Simulation summary

CuAu9In2 (space group P4/mmm) by DFT (r2SCAN) => mean atomic volume 18 Å³/atom
BaCu2CoSe4 (space group Ama2) by DFT (r2SCAN) => formation energy -0.7 eV/atom
LaTiO2N (lanthanum titanium oxynitride) (space group Imma) by DFT (r2SCAN) => E(VB) − E(VB−1) 0.06 eV
Mn4CuZnN2 (space group Amm2) by DFT (r2SCAN) => formation energy -0.3 eV/atom
In2TiO3 (space group Pnma) by r2SCAN+U => Bader volume averaged over In sites 27.5 Å^3, Bader volume averaged over Ti sites 7.6 Å^3, Bader volume averaged over O sites 14.9 Å^3
Sr2Pd2Cu (space group C2/c) by DFT (r2SCAN) => density of states at the Fermi level 0.31 per eV per atom
ordered Na0.5Li1.5ThSe3 (space group C2/m) by DFT (r2SCAN) => mean atomic volume 25 Å³/atom
NiSb(PO4)2 (space group P21/m) by r2SCAN+U => shear elastic modulus 41.3 GPa, elastic modulus 99.5 GPa, Poisson's ratio ν 0.21, ρ_calc 4.28 g/cm^3, bulk modulus under hydrostatic loading 56.2 GPa, universal elastic anisotropy (A_U) 0.25
Ba4P2S (space group Fd-3m) by r2SCAN with spin–orbit coupling => spin-splitting energy ΔE (VB) 0.00 meV, valence-band spin-splitting strength α_v 0.00 eV Å, energy separation of the spin-split conduction bands 0.00 meV, conduction-band spin-splitting coefficient α 0.00 eV Å
Nb4Ni5Sn5 (space group I-4) by r2SCAN shifted to the HSE06 gap => refractive index n (λ → ∞) 4.97, ε_∞ 24.7, refractive index n (λ = 589 nm) 4.67, long-wavelength Δn 0.021, 589 nm birefringence 0.904, direct absorption onset at α = 1 μm⁻¹ 0.93 eV
ScPd3 (space group P63/mmc) by DFT (r2SCAN) => mean atomic volume 16 Å³/atom [experiment: ScPd3 (Pm-3m): volume 15.50 Å³/atom (diffraction)]
NbMoPt6 (space group Pmm2) by DFT (r2SCAN) => mean atomic volume 15 Å³/atom
WMo3Fe8 (space group R3m) by DFT (r2SCAN) => magnetic moment 1.7 μB per atom
Co2RhIr (space group I-4m2) by DFT (r2SCAN) => magnetic moment 1.1 μB per atom
GaAlBi (space group P-1) by DFT (r2SCAN) => R at λ = 450 nm 74 %, R at λ = 550 nm 74 %, R at λ = 633 nm 75 %, R at λ = 650 nm 75 %
K3AgMo2O8 (space group P-3m1) by DFT (r2SCAN) => Bader volume averaged over K sites 19.7 Å^3, Bader volume averaged over Ag sites 18.3 Å^3, Bader volume averaged over Mo sites 11.1 Å^3, Bader volume averaged over O sites 17.6 Å^3
Zr5Zn3 (space group I4/mcm) by DFT (r2SCAN) => formation energy -0.2 eV/atom
LaNi2Al5 (space group Immm) by DFT (r2SCAN) => Al 3p PDOS per atom integrated over occupied states 2.2, E_F-referenced center of mass of the occupied Al 3p partial DOS -3.50 eV
LiGe2MoO6 (space group C2/c) by r2SCAN+U => Li-site V_zz -0.20 ×10²¹ V/m², lithium electric field gradient (EFG) asymmetry parameter 0.41, modulus of the lithium nuclear quadrupole coupling e²Qq/h 0.197 MHz, position of the highest-frequency peak in the lithium NQR spectrum 0.101 MHz, Ge-site V_zz -7.94 ×10²¹ V/m², germanium electric field gradient (EFG) asymmetry parameter 0.19
V5Te8 (space group P-3m1) by r2SCAN+rVV10 => relative change in magnetic moment per unit volumetric strain, (dM/M)/(dV/V) 0.52, bulk modulus under hydrostatic loading 49.8 GPa
Ru3Sn7 (space group Im-3m) by DFT (r2SCAN) => Bader volume averaged over Ru sites 19.4 Å^3, Bader volume averaged over Sn sites 21.3 Å^3
VMoIrPt (space group Pmmm) by DFT (r2SCAN) => shortest Ir–Pt distance 2.72 angstrom, shortest V–Mo distance 2.72 angstrom
Fe3Cl8 (space group C2/m) by r2SCAN+U+rVV10 => electron DOS mass m_de 18 m_0, electron effective density of states (Nc) at room temperature 1.9e+21 cm⁻³, gap to the next-higher conduction band in the same spin channel 0.00 eV, m_h* (DOS) 19 m_0, N_V (300 K) 2e+21 cm⁻³, energy offset ΔE to the next same-spin valence band 0.30 eV
Ca2Ni2Ag (space group Immm) by DFT (r2SCAN) => Ca-site V_zz -2.22 ×10²¹ V/m², calcium electric field gradient (EFG) asymmetry parameter 0.89, modulus of the calcium nuclear quadrupole coupling e²Qq/h 2.19 MHz, position of the highest-frequency peak in the calcium NQR spectrum 0.429 MHz, Ni-site V_zz 1.88 ×10²¹ V/m², nickel electric field gradient (EFG) asymmetry parameter 0.03
Mn5Al2SiB2 (space group P4/mbm) by DFT (r2SCAN) => mean atomic volume 11 Å³/atom
Ba8Mn8O21 (space group Pm) by r2SCAN+U => mean atomic volume 14 Å³/atom
Zn2MnSbO6 (space group P1) by r2SCAN+U => hull distance 41 meV per atom, ρ_calc 6.25 g/cm^3, ΔH_f (incl. SOC) -1.755 eV/atom
SrVOF5 (space group Pbcm) by hybrid DFT (HSE06) => calculated energy gap 5.1 eV
Tl2HgCl4 (space group Pbam) by r2SCAN+rVV10 shifted to the HSE06 gap => direct absorption onset at α = 1 μm⁻¹ 3.92 eV, calculated optical absorption onset relative to E_g 0.56 eV, direct absorption onset at α = 10 μm⁻¹ 4.30 eV, linear absorption coefficient (direct transitions, 589 nm) 0.00 per μm, ideal PCE at 0.5 μm absorber thickness (direct transitions only) 0.1 %
ZrTi2NiPd3As4 (space group Pm) by DFT (r2SCAN) => Zr-site V_zz -3.10 ×10²¹ V/m², zirconium electric field gradient (EFG) asymmetry parameter 0.65, modulus of the zirconium nuclear quadrupole coupling e²Qq/h 13.2 MHz, position of the highest-frequency peak in the zirconium NQR spectrum 3.70 MHz, Ni-site V_zz -2.30 ×10²¹ V/m², nickel electric field gradient (EFG) asymmetry parameter 0.60
CoReF6 (space group R-3) by r2SCAN+U shifted to the HSE06 gap => ordinary refractive index at 589 nm 1.62, n_c(589 nm) 1.63
W6Mo2Cr (space group Fmmm) by DFT (r2SCAN) => avg. Bader charge (W) -0.08 e, avg. Bader charge (Mo) 0.05 e, avg. Bader charge (Cr) 0.36 e